MnYO$_3$ (P6$_3$cm); r²SCAN+U and HSE06; elastic constant (C11) 228 GPa; elastic constant (C12) 112 GPa; elastic constant (C13) 128 GPa; elastic constant (C33) 326 GPa; elastic constant (C44) 101 GPa [experimental value: C11 = 185 GPa (hexagonal, single crystal, 4 K, pulsed-echo ultrasound), C33 = 298 GPa (hexagonal, single crystal, 4 K, pulsed-echo ultrasound), C44 = 98.6 GPa (hexagonal, single crystal, 4 K, pulsed-echo ultrasound)]
Ga$_6$La$_4$O$_{15}$ (Ima2); DFT-r2SCAN; elastic constant (C11) 208 GPa; elastic constant (C12) 81.0 GPa; elastic constant (C13) 91.8 GPa; elastic constant (C22) 208 GPa; elastic constant (C23) 101 GPa; elastic constant (C33) 221 GPa
melilite-type MgSr$_2$Ge$_2$O$_7$; DFT-r2SCAN; elastic constant (C11) 139 GPa; elastic constant (C12) 65.4 GPa; elastic constant (C13) 52.2 GPa; elastic constant (C33) 139 GPa; elastic constant (C44) 32.8 GPa; elastic constant (C66) 50.0 GPa
WNiDyNaO$_6$ (P2$_1$); r²SCAN+U and HSE06; elastic constant (C44) 74.4 GPa; elastic constant (C55) 70.6 GPa; elastic constant (C66) 79.5 GPa; elastic constant (C15) 4.7 GPa; elastic constant (C25) -2.7 GPa; elastic constant (C35) 11.7 GPa
Sn$_2$Cd$_2$SbP$_3$ (C2); r²SCAN+rVV10 and r²SCAN; elastic constant (C44) 36.0 GPa; elastic constant (C55) 24.5 GPa; elastic constant (C66) 37.4 GPa; elastic constant (C15) -10.9 GPa; elastic constant (C25) 0.5 GPa; elastic constant (C35) 8.5 GPa
V$_2$CaSrO$_6$ (Pmc2$_1$); PBEsol+U; elastic constant (C11) 256 GPa; elastic constant (C12) 120 GPa; elastic constant (C13) 133 GPa; elastic constant (C22) 300 GPa; elastic constant (C23) 115 GPa; elastic constant (C33) 301 GPa
MgAg$_2$SiS$_4$ (I$\bar{4}$); DFT-r2SCAN; elastic constant (C16) 0.4 GPa
TaTiLaO$_6$ (C2); DFT-r2SCAN; elastic constant (C44) 76.5 GPa; elastic constant (C55) 73.7 GPa; elastic constant (C66) 36.2 GPa; elastic constant (C15) -31.2 GPa; elastic constant (C25) -17.8 GPa; elastic constant (C35) -46.6 GPa
YSiF$_7$ (P2$_1$); DFT-r2SCAN; elastic constant (C46) 3.9 GPa
CrCu$_2$Se$_4$ (P$\bar{4}$2m); r²SCAN+rVV10 and r²SCAN; elastic constant (C11) 91.8 GPa; elastic constant (C12) 17.7 GPa; elastic constant (C13) 10.6 GPa; elastic constant (C33) 34.8 GPa; elastic constant (C44) 8.0 GPa; elastic constant (C66) 17.4 GPa
NdKGeS$_4$ (P2$_1$); r²SCAN+rVV10 and r²SCAN; elastic constant (C44) 9.8 GPa; elastic constant (C55) 15.6 GPa; elastic constant (C66) 16.0 GPa; elastic constant (C15) -9.9 GPa; elastic constant (C25) 0.5 GPa; elastic constant (C35) 0.4 GPa
SnZn$_2$GeN$_4$ (I$\bar{4}$); DFT-r2SCAN; elastic constant (C16) -1.2 GPa
V$_2$CdCs$_2$O$_6$Cl$_2$ (Cm); DFT-r2SCAN; elastic constant (C46) -0.5 GPa
BeZn$_3$O$_4$ (Pmn2$_1$); DFT-r2SCAN; elastic constant (C44) 53.9 GPa; elastic constant (C55) 56.1 GPa; elastic constant (C66) 56.1 GPa
Li3GaSiO5 (Pna21); DFT-r2SCAN; elastic constant (C44) 57.9 GPa; elastic constant (C55) 51.8 GPa; elastic constant (C66) 49.7 GPa
Sr$_2$GeS$_4$ (Ama2); r²SCAN+rVV10 and r²SCAN; elastic constant (C44) 21.0 GPa; elastic constant (C55) 19.6 GPa; elastic constant (C66) 21.9 GPa